In experiments on Mn3TeO6 (R-3), the band gap is 2.6 eV (powder, UV-vis diffuse reflectance). HSE gives Mn3TeO6 (R-3, no. 148) a calculated E_g^dir of 2.51 eV and a calculated SOC-corrected band gap of 2.51 eV.